Calculations on MgO₈Sc₄Zn (F-43m, No. 216) (-1.2% axial strain in the [001] direction) with PBE0 yield a calculated bandgap of 6.10 eV.
Calculations on Ga₃Lu (Pm-3m, No. 221) with DFT-r2SCAN yield a stiffness matrix element C44 of 47.77 GPa, a Poisson's ratio νH in the Hill approximation of 0.259, a longitudinal sound velocity vl (polycrystalline) of 4.069 km s⁻¹, a polycrystalline transverse sound velocity of 2.319 km s⁻¹ and a Debye temperature from elastic constants of 292.0 K. In the lab, it shows a Debye temperature of 187 K (single crystal, Grüneisen-Bloch fit to resistivity).
Calculations on O₄P₄SeTe (C2/m, No. 12) with PBE+D3(BJ) yield a formation energy of -0.58 eV per atom.
Calculations on wurtzite gallium phosphide (P6₃mc, No. 186) (under +5.4% shear between [0001] and [11-20]) with DFT-PBEsol yield a frequency of the lowest Γ-point optical mode (negative values denote imaginary frequencies) of 74.14 cm⁻¹.
With DFT-r2SCAN, we obtain for TiW (Cmmm, No. 65) (+1.5% axial strain in the [010] direction) (remark: without LO-TO splitting) an ω_max(Γ) of 239 cm⁻¹.
Calculations on scandium aluminate (ScAlO₃) (R3c, No. 161) with DFT-PBE yield a calculated Eg (direct) of 4.962 eV.
With DFT-PBEsol, we obtain for O₈TiV₂W (Pm, No. 6) a ρ of 6.187 g/cm3, a nearest-neighbor distance averaged over all atoms of 1.909 angstrom, an a-axis length of 4.635 angstrom, a unit cell dimension b of 2.878 angstrom, a c-axis lattice parameter of 9.287 angstrom and a β (conventional cell) of 90.95 °.
Calculations on La₂O₆TiZn (R-3, No. 148) with DFT-r2SCAN yield a mean atomic volume of 12.3 A^3/atom. In the lab, La2O6TiZn (P21/c) shows a volume of 12.33 Å³/atom (diffraction).